Co4Ni3B3 in P63mc; r²SCAN; calculated band gap 0.00 eV
B4 MgSe; HSE; calculated band gap 3.64 eV [observed: MgSe (zinc blende, F-43m): band gap 4.05 eV (300 K)]
rock salt CaS; HSE; calculated band gap 3.41 eV [observed: band gap 4.43 eV (NaCl type, single crystal, 2 K, indirect, X conduction band to Gamma valence band)]
AlGaMnSeTe₃ in Pmn2₁; r2SCANh; calculated band gap 1.36 eV
BiH₂O₅Ru in Cc; HSE; calculated band gap 1.61 eV
Li2O in Fddd; HSE; calculated band gap 5.49 eV [observed: Li2O (Fm-3m): band gap 8.0 eV]
rock-salt NaCl in Fm-3m; HSE; calculated band gap 6.65 eV [observed: band gap 8.97 eV]
O₈Pr₃Ru₂ in P4/mmm; HSE (remark: 4f levels left out); calculated band gap 0.99 eV
Cu₄MgO₃ in P2; r²SCAN; calculated band gap 0.80 eV
Co₁₆MgS₃₂Zn₇ in P-43m; HSE; calculated band gap 1.75 eV
O₈TiV₅ in Cm; r2SCAN+U; calculated band gap 0.26 eV
SiSb in P63/mmc, no spin; r²SCAN; calculated band gap 0.72 eV
Cu₄I₂O in P222; r2SCAN+rVV10; calculated band gap 0.00 eV
Ta2MnCoRu4 in P4/mmm; r²SCAN; calculated band gap 0.00 eV
Ni₂O₅ZnZr in Cm; r2SCAN+U; calculated band gap 2.85 eV
wolframite-type InO₄V in P2/c; GGA-PBEsol; calculated band gap 1.66 eV